- Zr2SnPtS8 [C2/m], -1.2% biaxial strain in the (100) plane: DFT-r2SCAN theoretical E_g (direct) 0.921 eV
- wurtzite InP: DFT (LDA) theoretical E_g (direct) 0.671 eV; vs observed: InP (P63mc): band gap 1.42 eV (nanostructure, 300 K, photoluminescence)
- double perovskite Rb2AgSbCl6: DFT-PBEsol theoretical E_g (direct) 2.247 eV
- rhombohedral LiBiTi2O6 [R3, rhombohedral]: DFT-HSE06 theoretical E_g (direct) 4.162 eV
- tetragonal B3P2As [I-4m2, tetragonal], +1% [100] uniaxial strain: HSE06@PBE theoretical E_g (direct) 1.768 eV
- Na3InF6 [Fm-3m]: HSEsol theoretical E_g (direct) 6.957 eV
- rhombohedral Sc8AlInN10 [R-3m, rhombohedral], pressure: 6 GPa: DFT-HSE06 theoretical E_g (direct) 2.321 eV
- orthorhombic Ba3ZrTi2O9 [Pmm2, orthorhombic], +2.25% [100]/[010] shear strain: DFT-r2SCAN (remark: doubtful: the cell may not be fully relaxed) theoretical E_g (direct) 2.921 eV
- Si-I: GFN1-xTB (tight binding) theoretical E_g (direct) 1.198 eV; vs observed: smallest direct gap 3.4 eV (298 K, at Γ)
- monoclinic KFeTe2 [C2/c, monoclinic]: DFT-PBE theoretical E_g (direct) 0.393 eV
- layered perovskite Sr2Nb2O7 [Cmc2_1, orthorhombic]: PW91 theoretical E_g (direct) 2.823 eV; vs observed: band gap 3.9 eV (layered perovskite)
- tetragonal TiO2 [P4_2/nmc, tetragonal]: DFT-HSE06 theoretical E_g (direct) 3.961 eV; vs observed: TiO2 (anatase, I41/amd): smallest direct gap 3.5 eV